## cubic KBaYH6 [F-43m]
hybrid DFT (HSE06) results
calculated direct band gap: 3.48 eV
calculated energy gap including spin-orbit interaction: 3.23 eV

## tetragonal Mn3FeCo4(102) surface [P4/mmm]
DFT (r2SCAN) results
surface energy σ: 2.50 J/m^2

## K2WS4 [Pnma]
HSE06+D3 results
calculated direct band gap: 2.54 eV
calculated energy gap including spin-orbit interaction: 2.54 eV
ρ_calc: 3.49 g/cm^3
signed distance to the hull of all other phases (positive above): 7 meV/atom

## NaNi2O4 [R-3m]
r2SCAN+U results
ρ_calc: 4.43 g/cm^3

## triclinic Cs5Na13(BO3)6 [P1]
DFT (r2SCAN) results
ρ_calc: 3.69 g/cm^3
E_coh: 4.64 eV/atom

## tetragonal Cd3GeAs2S2(110) surface [P-4m2]
DFT (r2SCAN) results
surface energy σ: 0.54 J/m^2

## triclinic Bi8In3RuTa3WO28 [P1]
hybrid DFT (HSE06) results
enthalpy of formation: -1.72 eV/atom

## cubic UCu5 [F-43m]
DFT (r2SCAN) results
cell volume per atom: 14.4 Å³ per atom

## BaBi2S4 [C2/c], (10-1) surface
DFT (r2SCAN) results
surface energy σ: 0.10 J/m^2

## cubic TlSbO3 [P213]
hybrid DFT (HSE06) results
calculated direct band gap: 1.60 eV

## Ni2CuAl3 [P-3m1]
DFT (r2SCAN) results
cell volume per atom: 12.1 Å³ per atom

## LaBiAl2O6 [R3]
DFT (r2SCAN) results
B_0: 175 GPa

## tetragonal BaSc2TiRu2Ge [P4/nmm]
DFT (r2SCAN) results
net magnetic moment μ: 0.00 Bohr magnetons per atom

## monoclinic strontium metaniobate
hybrid DFT (HSE06) results
calculated direct band gap: 4.53 eV
calculated energy gap including spin-orbit interaction: 4.53 eV
experiment: band gap 4.18 eV (powder, UV-vis diffuse reflectance absorption edge)

## tetragonal AcBiO2Te [I4mm]
G0W0 from r2SCAN (with r2SCAN's spin-orbit coupling added) results
calculated direct QP gap (G₀W₀+SOC): 1.22 eV
calculated G0W0+SOC direct–fundamental gap difference: 0.21 eV

## half-Heusler LiMgSb
an optimally tuned hybrid (PBE-based) results
tuned fraction of short-range exact exchange: 31.8 %
Wannier spread Ω of the orbital used for tuning: 3.79 Å²